When a (10-11)-oriented slab of titanium monoxide (ca. 7 Å thick, outermost oxygen exchanged for sulfur) is calculated with DFT-PBEsol, the workfunction is 4.37 eV. We ran DFT-r2SCAN on 2H-silver (10-10) (d_slab = 12.4 Å) and found that its workfunction is 4.39 eV. In the lab, Ag (phase not stated) shows a work function of 4.64 eV (one particular crystal face). We ran DFT-r2SCAN on PtCo2Fe (110) [#47] (d_slab = 8.4 Å) and found that its workfunction is 5.00 eV. When NbZr2C2N (10-10) [#164] (d_slab = 11.2 Å) is calculated with AM05, the workfunction is 3.22 eV. We ran AM05 on TaTiSi4 (010) [#38] (d_slab = 3.6 Å) and found that its workfunction is 4.49 eV. When a substitutional Bi impurity at the Mo site (BiMo) in a sheet of MoWS4 (x_Bi = 16.7%) is calculated with DFT-PBEsol, the workfunction is 5.51 eV. When a substitutional Bi impurity at the Pb site (BiPb) in a sheet of lead iodide (1/12 substitution) is calculated with DFT-PBEsol, the workfunction is 3.95 eV. We ran DFT-r2SCAN on MoW (010) [#65] (d_slab = 18.0 Å) and found that its workfunction is 4.74 eV. We ran RPBE on the (010) surface of TiGeSi [Fdd2] (6.5 Å film) and found that its workfunction is 3.62 eV. When 1T-nickel ditelluride (10-10) (d_slab = 9.9 Å) is calculated with DFT-PBEsol, the workfunction is 4.76 eV. Measurements on NiTe2 (P-3m1) find a work function of 4.5 eV (single crystal, (0001) face, 300 K, low-energy cutoff in two-photon photoemission). When a (001)-oriented slab of tantalum carbide (ca. 13 Å thick, outermost tantalum exchanged for niobium) is calculated with DFT-PBE, the workfunction is 3.59 eV. We ran optB88-vdW on the (11-20) surface of ZrNbC2 [R-3m] (4.8 Å film) and found that its workfunction is 4.01 eV.